Computed values

Experiment gives TlF (P4/nmm) a volume of 21.91 Å³/atom (diffraction). At the vdW-DF-cx level, TlF (space group P4/nmm) shows a volume per atom of 22 Å3/atom. According to PBEsol, Ta4RhCu (space group Cmmm) has a volume per atom of 16 Å3/atom.